DFT results

tetragonal Mg₂SiO₄ (I4/mmm, tetragonal) by r2SCAN meta-GGA → atomic volume 9 Å^3/atom; vs expt.: Mg2SiO4 (Pnma): volume = 10.37 Å³/atom (diffraction)
cubic BaS (Pm3̄m, cubic), at 3 GPa by HSE06 hybrid DFT → atomic volume 26 Å^3/atom; vs expt.: BaS (Fm-3m) at ambient pressure: volume = 32.58 Å³/atom (diffraction)
MgIr2Al2 (Pmmn) by DFT (PBEsol) → electronic DOS in a window of about ±0.2 eV centered on the Fermi energy 0.294 states/eV per atom, Hill shear modulus 56.31 GPa, Hill-averaged Young's modulus 149.9 GPa, νH 0.331, vL (polycrystal) 4.809 km s⁻¹, S-wave velocity of the polycrystalline material 2.418 km s⁻¹
orthorhombic ordered In₀.₂Al₀.₈P₀.₈As₀.₂ (Imm2, orthorhombic) by DFT (PBEsol) → formation enthalpy -0.5 eV per atom